Computed values

Compound	Symmetry	System	observed	Method	Remark	Result
Nb2Mo2O11	C2	-	-	r2SCAN+rVV10	without LO-TO splitting	ω_max(Γ) 969 1/cm
K2O6SeSn	Fm-3m, no. 225	temperature: 300	-	PET-OMat, anharmonic (SCPH), static frequency at 300 K, on a structure that the potential relaxed and DFT didn't	-	static ω(Γ) of the lowest optical branch at T = 300 K (SCPH, MLIP) 78 1/cm
Cs2I3K7O3	P4/mmm, no. 123	-	-	DFT-r2SCAN	-	atomic volume 32 Å³ per atom
3R-AlCuO2	-	-	hole mass 0.9 m_e (delafossite 3R, single crystal, in the basal plane, 300 K, ARPES)	DFT-r2SCAN	-	largest principal effective mass of holes 5.60 m₀; splitting between the top two valence bands at the VBM 1.22 eV; smallest vertical gap to the next band up among states near the conduction band edge 4.42 eV; minimum splitting between the top two valence bands near the VBM 0.97 eV; averaged effective mass of the heavier carrier type (electron or hole) 2.39 m₀; average effective mass m* of the heavier charge carrier relative to that of the lighter one 3.18
Ba3Si	P4/nmm, no. 129	-	-	a learned potential, which relaxed it where DFT didn't	-	V (MLIP-relaxed) 44.20 Å³ per atom; MLFF formation energy at the MLFF-optimized geometry -0.207 eV/atom; MLIP hull distance at the MLIP-optimized geometry 95 meV/atom
O16Ra8Sn3Ti	Immm, no. 71	non-spin-polarized	-	DFT-r2SCAN	-	atomic volume 17 Å³ per atom
Li2NiP2	Cmcm	-	-	r2SCAN+rVV10	-	lowest optical phonon frequency at Γ 79 1/cm; top of the phonon spectrum at Γ with the LO–TO correction applied 531 1/cm
LiSbO3	R3c	-	-	an optimally tuned hybrid (PBE-based, with a spin-orbit correction)	-	computed difference between the minimum direct gap and the fundamental gap with the optimally tuned hybrid functional 0.11 eV
NaLi3(SO4)2	P3	-	-	DFT-r2SCAN	-	formation energy from the elements -2.0 eV/atom
C4LiTa3	Pm-3m, no. 221	-	-	DFT-r2SCAN	-	ρ 11.52 g/cm³; energy above the convex hull of competing phases 217 meV/atom; atomization energy per atom 7.31 eV/atom; total density of states (TDOS) at EF 0.34 per eV per atom
GeMgYb	Pnma, no. 62	-	-	r2SCAN, harmonic	-	mean force constant of Ge (r2SCAN) 87 N/m
CaLi	Pm-3m, no. 221	-	-	DFT-PBEsol	-	atomic volume 31 Å³ per atom
AgIPbSe	P3m1, no. 156	-	-	DFT-r2SCAN	-	formation energy from the elements -0.5 eV/atom
Na2Tl2SiTe4	Ibam	-	-	r2SCAN+rVV10	-	atomic volume 36 Å³ per atom
Sc2H3Cl2	R-3m	-	-	r2SCAN+rVV10	-	hyperbolic bandwidth 0.47 eV; chroma C* 1; L* colour parameter 53; a* (redness/greenness) 1; CIELAB b* 0.00; minimum ħω_p over polarizations 0.57 eV
Cl6KNb	I-4, no. 82	temperature: 600, doping: 21	-	scattering in proportion to the density of states in r2SCAN with spin-orbit coupling	-	Seebeck coefficient at 600 K and an electron concentration of 10²¹ cm⁻³ with a scattering rate proportional to the density of states -162 uV/K; thermoelectric power for 10²¹ holes/cm³ at 600 K assuming a relaxation time inversely proportional to the density of states 168 uV/K